First-principles data

At the evGW0@r2SCAN level, In2Al2BP5 in Cm, #8 ((010) biaxial strain, ε = -1.2%) shows a theoretical smallest valence-to-conduction band gap at the same k-point of 1.583 eV.

According to MACE-MPA-0 (machine-learned potential), Cu3AsSeS3 in Ama2, #40 has a G_H of 21.32 GPa, a modulus of elasticity (Hill average) of 57.21 GPa, a max. Γ phonon freq. (computed cell) of 284.8 cm^-1, a total-energy difference E − E(ordered Cm) of 2.427 meV per atom, a ν (Hill average) of 0.342 and a longitudinal sound velocity v_l (polycrystalline) of 4.345 km s⁻¹.

At the DFT-PBEsol level, AgNbWO6 in P-421m shows a median optical transition energy of 5.012 eV.

At the rVV10 level, C7Cl5N in Pc shows a formation energy of 0.03 eV atom⁻¹.

According to EAM (force field), PdCu4 in C2/m, #12 has a G_H of 29.95 GPa, a modulus of elasticity (Hill average) of 83.23 GPa, a ν (Hill average) of 0.390, a longitudinal sound velocity v_l (polycrystalline) of 4.167 km s⁻¹, a transverse acoustic velocity v_T in polycrystalline form of 1.771 km s⁻¹ and an elastic-constant Debye temperature T_D of 256.5 K.

At the SCAN+rVV10 level, Nd2Cu2Cd in Immm, #71 (remark: doubtful: it includes the strain energy of another functional's geometry) shows a formation energy of -0.25 eV atom⁻¹.

According to PET-OMat-S (machine-learned potential), In2MoWN6 in R3, #146 has a lowest q = 0 optical phonon frequency ν_opt (minus sign if imaginary) of 122.1 cm^-1.

At the DFT-r2SCAN level, HgZn4S2Te3 in R3m, #160 shows a theoretical bandgap energy of 0.00 eV.

According to DFT-r2SCAN, Ti3Co2RuSi3 in Cm, #8 has a density of states within about 0.2 eV of the Fermi energy of 0.677 states/eV per atom.

According to MACE-MPA-0 (machine-learned potential), TaNb2W4Ru in R-3m, #166 has a lowest q = 0 optical phonon frequency ν_opt (minus sign if imaginary) of 102.7 cm^-1.

At the TPSS level, CsCl-type SrTe in Pm-3m, #221 shows an optical absorption threshold at 10 per micron of 1.928 eV, a reflectance at 589 nm of 30.14 %, an index of refraction n for 589 nm light of 3.305, an Im(ñ) at 589 nm of 0.626, an index of refraction n for 193 nm light of 1.280 and an Im(ñ) at 193 nm of 2.324. Experimentally, SrTe (Fm-3m) has a refractive index of 2.408 (at 589 nm).

At the HISS level, Ca2CdPt4Ge3 in P-4m2, #115 shows a cell volume per atom of 19.3 Å³ per atom.

At the DFT-r2SCAN level, CdZn4SSe4 in I-4m2, #119 shows a formation energy of -0.84 eV atom⁻¹.

According to DFT-PBEsol, RbIrS2 in P-3m1, #164 has a lowest q = 0 optical phonon frequency ν_opt (minus sign if imaginary) of 69.82 cm^-1, a mean clamped-ion dielectric constant of 8.911 and a direction-averaged n(0) of 2.985.

According to CHGNet 0.3.0 (machine-learned potential), Ba3Ni2O5 in Immm (remark: without LO-TO splitting) has an ω_max(Γ) of 382 cm^-1.

According to DFT-r2SCAN, CoPtCuAl6 in P4mm, #99 has a mass per unit volume of 5.524 g cm⁻³, an average nearest-neighbour interatomic distance of 2.481 Å, a unit cell dimension a of 4.171 Å, a lattice parameter c of 8.286 Å and a mean distance d_avg of the 10 nearest atoms from the Co site of 2.509 Å.

At the HSE06+D3 level, C8H12N4 in P-1, #2 (+2.4% strain along the [001] axis, no transverse cell relaxation) shows a theoretical smallest valence-to-conduction band gap at the same k-point of 4.937 eV.

According to DFT-HSE06, LiZnIn2 in R-3m, #166 has a cell volume per atom of 21.2 Å³ per atom.

At the rev-vdW-DF2 level, HfSnPtS6 in P3m1, #156 shows a conduction-band effective mass of 0.50 m_e.

According to HSE12, TaNiAgAl in F-43m has an elastic constant C44 of 87.86 GPa and a ν (Hill average) of 0.372.

According to DFT-PBEsol, WV2Ge2Si4 in C2/m, #12 has a density of states within about 0.2 eV of the Fermi energy of 0.362 states/eV per atom.

According to DFT-PBEsol, Al5As3Se3 in Pmm2, #25 (under 1 GPa pressure) has a cell volume per atom of 23.4 Å³ per atom.

According to PET-OMAD-S+D3(BJ) (machine-learned potential), Al4SiC4 in P63mc, #186 (under 1.5 GPa pressure) has a cell volume per atom of 10.9 Å³ per atom. When Al4SiC4 (P63mc) at ambient pressure is measured, the volume is 11.20 Å³/atom (298 K, diffraction).

According to DFT-PBEsol, Mg2HfAsO6 in R3, #146 has a formation energy of -2.50 eV atom⁻¹.